Calculated properties

- As$_{2}$Cu$_{2}$Y in P$\bar{3}$m1, no. 164: r2SCAN meta-GGA D(E) averaged from about 0.2 eV below to about 0.2 eV above E$_{F}$ 0.448 states/eV per atom
- InS$_{2}$Sc$_{4}$Se in P2/m, no. 10: HSE06 hybrid DFT formation energy per atom -1.49 eV per atom
- Cl$_{4}$FFeK$_{2}$ in P4/mmm, no. 123: DFT-LDA (remark: not the ground state) theoretical bandgap 0.18 eV
- GePbSi in P$\bar{3}$m1, no. 164: HISS D(E) averaged from about 0.2 eV below to about 0.2 eV above E$_{F}$ 0.389 states/eV per atom
- BaO$_{6}$PbSn$_{2}$ in Pmm2, no. 25, -4.5% biaxial strain in (010), no Poisson relaxation: HSE06@PBE theoretical smallest direct gap 4.708 eV
- Hf2RuPdP2 in I-42d: DFT (PBEsol) theoretical bandgap 0.78 eV
- AsSb$_{2}$Te in C2/m, no. 12: HSE06 hybrid DFT theoretical bandgap 0.00 eV
- C$_{2}$H$_{4}$P$_{4}$ in Cc, no. 9: r2SCAN+D3(BJ) reciprocal of the direction-averaged inverse hole effective mass 1.192 m_e
- IrNi3Ru6Al2 in P3m1: AM05 D(E) averaged from about 0.4 eV below to about 0.4 eV above E$_{F}$ 1.256 states/eV per atom
- KCNS in Pbcm, +2% uniaxial strain along [100]: DFT-LDA (remark: doubtful) reciprocal of the direction-averaged inverse hole effective mass 1.335 m_e
- cinnabar (HgS): HSE06+D3 cell length c 9.620 angstrom, crystallographic density D$_{x}$ 7.595 g cm⁻³, mean nearest-neighbour distance 2.366 angstrom, shortest bond length from S to its first coordination sphere 2.366 angstrom, first-shell S bond distance (max.) 2.366 angstrom; vs measured: a = 4.149, c = 9.495 Å (α, cinnabar), density 8.17 g/cm³ (red, hexagonal, 298 K)
- Ca$_{2}$F$_{2}$Te in P$\bar{3}$m1, no. 164, -1.5% biaxial strain in (11$\bar{2}$0), no Poisson relaxation: DFT (PBEsol) (remark: doubtful) reciprocal of the direction-averaged inverse hole effective mass 0.575 m_e
- AgIrS$_{2}$ in P$\bar{3}$m1, no. 164: vdW-DF-cx formation energy per atom -0.27 eV per atom
- CaI$_{4}$K$_{2}$ in C2/m, no. 12: EV93 theoretical bandgap 3.94 eV
- 1T-CNb$_{2}$S$_{2}$, [1$\bar{1}$00]–[0001] shear strain: +0.75%: r2SCAN+D3(BJ) D(E) averaged from about 0.2 eV below to about 0.2 eV above E$_{F}$ 0.288 states/eV per atom, strain energy 0.068 meV atom⁻¹, τ 0.160 GPa
- CaF$_{6}$Si in R$\bar{3}$, no. 148, [0001] axis strained uniaxially by +2%: HSE06 hybrid DFT (remark: doubtful: the pseudopotential, basis or grid may have caused an error) volume 15.0 Å3/atom
- Ba2YInAg2S2Se4 in C2/m, -0.75% uniaxial strain along [100]: r2SCAN meta-GGA reciprocal of the direction-averaged inverse hole effective mass 0.477 m_e, strain energy 0.252 meV atom⁻¹, uniaxial tensile stress (negative in compression) -0.423 GPa
- Ni$_{3}$Pt$_{4}$Rh in I4/mmm, no. 139: SevenNet-l3i5 (machine-learned potential) lowest zone-center optical phonon frequency (negative if imaginary) 55.10 cm^-1
- S in P3221, at 1 GPa: r2SCAN+D3(BJ) theoretical smallest direct gap 2.273 eV
- AlCa$_{2}$Pd$_{2}$ in Fdd2, no. 43: PET-OMat-S (machine-learned potential) lowest zone-center optical phonon frequency (negative if imaginary) 65.71 cm^-1
- BrCl$_{5}$Cs$_{2}$Si in I4mm, no. 107: r2SCAN+D3(BJ) theoretical smallest direct gap 3.320 eV
- GePb$_{7}$Sn$_{8}$ in P$\bar{4}$, no. 81: HSE06 hybrid DFT theoretical bandgap 0.00 eV
- La$_{2}$LiO$_{6}$Ru in C2/m, no. 12, -2.4% equibiaxial strain in (001): r2SCAN meta-GGA largest on-site spin moment 2.004 μ_B, strain energy 11.30 meV atom⁻¹, mean biaxial stress (tension positive) -6.209 GPa; vs measured: unstrained La2LiO6Ru (P21/c): ordered moment 2.2 μB (powder, for Ru, neutron diffraction)
- Rh2Cu3 in R-3m: HSE06 hybrid DFT volume 12.7 Å3/atom
- Ga$_{4}$MnO$_{8}$Zn in F$\bar{4}$3m, no. 216, +2% equibiaxial strain in (111): HSE06 hybrid DFT theoretical bandgap 2.63 eV
- F$_{6}$HfMn in R$\bar{3}$, no. 148: MACE-MPA-0 (machine-learned potential) (remark: doubtful) lowest zone-center optical phonon frequency (negative if imaginary) 28.98 cm^-1
- Co$_{5}$Cu$_{2}$Ni$_{3}$ in Amm2, no. 38: SevenNet-l3i5 (machine-learned potential) bulk modulus B 215 GPa
- K2TiN2 in P-3m1, +2.4% biaxial strain in the (0001) plane: r2SCAN meta-GGA a-axis length 3.251 angstrom, cell length c 10.54 angstrom, crystallographic density D$_{x}$ 2.651 g cm⁻³, mean nearest-neighbour distance 2.336 angstrom, shortest bond length from K to its first coordination sphere 2.623 angstrom, first-shell K bond distance (max.) 2.623 angstrom
- Co$_{4}$Fe$_{3}$ in I4/mmm, no. 139: MACE-MPA-0 (machine-learned potential) G$_{Hill}$ 97.53 GPa, modulus of elasticity (Hill average) 252.8 GPa, c$_{11}$ 287.0 GPa, c$_{12}$ 168.2 GPa, c$_{13}$ 168.8 GPa, c$_{33}$ 272.7 GPa
- MnSe$_{4}$Ti in C2/m, no. 12: optPBE-vdW volume 22.4 Å3/atom
- Tl4SnSe8 in R3m, -0.75% uniaxial strain along [0001]: DFT (PBEsol) strain energy 0.216 meV atom⁻¹, uniaxial tensile stress (negative in compression) -0.313 GPa
- α-B, [11$\bar{2}$0] axis strained uniaxially by -1.6%: HSE06 hybrid DFT a-axis length 4.870 angstrom, cell length c 12.51 angstrom, crystallographic density D$_{x}$ 2.540 g cm⁻³, mean nearest-neighbour distance 1.711 angstrom, shortest bond length from B to its first coordination sphere 1.663 angstrom, first-shell B bond distance (max.) 1.998 angstrom; vs measured: unstrained B (alpha-rhombohedral, R-3m): a = 4.907, c = 12.559 Å; unstrained B (black): density 2.34 g/cm³